Simulation summary

rVV10 run on orthorhombic EuF3 finished: volume per atom = 13 Å³/atom [measured: volume = 12.74 Å³/atom (diffraction)]
PBE0 run on NbCuCs2Se4 (Fddd) finished: calculated direct band gap = 3.63 eV
SCAN run on cubic ZrO2 (Fm-3m) finished: formation energy = -3.7 eV/atom [measured: ZrO2 (baddeleyite, P21/c): formation enthalpy = -1100.6 kJ/mol (298 K)]
r2SCAN+rVV10 run on 2H-MoSe2 (P63/mmc) finished: formation energy = -0.8 eV/atom [measured: formation enthalpy = -234.4 kJ/mol (298 K, fluorine combustion calorimetry)]
vdW-DF-cx, Reuss's bound, as under hydrostatic pressure run on NaCaB5O6(OH)6·5H2O (P-1) finished: compression modulus = 38 GPa
G0W0@r2SCAN run on rock-salt RbI, at the r2SCAN+rVV10 geometry finished: calculated band gap = 6.5 eV [measured: band gap = 6.1 eV (rocksalt)]
MS2 run on CrYO4 (I4_1/amd) finished: volume per atom = 13 Å³/atom [measured: volume = 13.17 Å³/atom (diffraction)]
PBEsol, at 300 K with vibrations, on the crystal relaxed again in that run on bcc Li finished: volume per atom = 21 Å³/atom [measured: volume = 21.05 Å³/atom (20 K, diffraction)]
PBE+D3 run on Ru2USi2 (I4/mmm) (remark: without LO-TO splitting) finished: highest phonon wavenumber at q = 0 (without LO–TO splitting) = 470 cm-1 [measured: highest zone-centre phonon = 434 cm⁻¹ (body-centred tetragonal, single crystal, 300 K, Raman scattering)]
G0W0@r2SCAN, plus r2SCAN's shift by spin-orbit coupling run on IrS2 (Pnma), on the r2SCAN structure finished: calculated direct band gap = 1.11 eV [measured: optical gap = 0.9 eV (300 K, direct)]
BLYP run on α-Ca finished: volume per atom = 42 Å³/atom [measured: volume = 43.34 Å³/atom (diffraction)]
DFT (PBEsol) run on vaesite (NiS2) finished: a-axis lattice constant = 5.518 Å [measured: a = 5.687 Å]